{"compound": "MnP-type PdSi", "space_group": "Pnma, #62", "method": "DFT (PBE)", "density [g/cm³]": 7.421, "mean distance to the nearest neighbour [Å]": 2.458, "lattice constant a [Å]": 5.638, "lattice constant b [Å]": 3.453, "lattice constant c [Å]": 6.183, "mean distance from the Pd site to its 10 nearest neighbours [Å]": 2.685, "experiment": "density = 7.62 g/cm³ (MnP type, X-ray density), a = 5.617, b = 3.391, c = 6.153 Å (diffraction, on the paper's own axes)"}
{"compound": "Sb2 Sn3", "space_group": "Pn3̄m, #224", "system": "+1% biaxial strain in the (001) plane", "method": "DFT (PBEsol)", "density [g/cm³]": 5.652, "mean distance to the nearest neighbour [Å]": 3.059, "shortest distance from Sb to its first shell of neighbours [Å]": 3.059, "longest distance from Sb to its first shell of neighbours [Å]": 3.059, "strain normal to the (001) plane [%]": -1.744}
{"compound": "SiC", "space_group": "P3m1", "method": "DFT (PBE)", "density [g/cm³]": 3.079, "mean distance to the nearest neighbour [Å]": 1.811, "lattice constant a [Å]": 2.742, "lattice constant c [Å]": 9.961, "mean distance from the C site to its 4 nearest neighbours [Å]": 1.700, "experiment": "SiC (α (hexagonal), P63mc): density = 3.21 g/cm³"}
{"compound": "MgSiN2", "space_group": "R3m", "method": "DFT (PBEsol)", "density [g/cm³]": 3.076, "mean distance to the nearest neighbour [Å]": 1.785, "lattice constant a [Å]": 3.075, "lattice constant c [Å]": 15.90, "mean distance from the Si site to its first shell of neighbours [Å]": 1.641, "experiment": "MgSiN2 (Pna21): density = 3140 kg/m³ (ceramic, 300 K)"}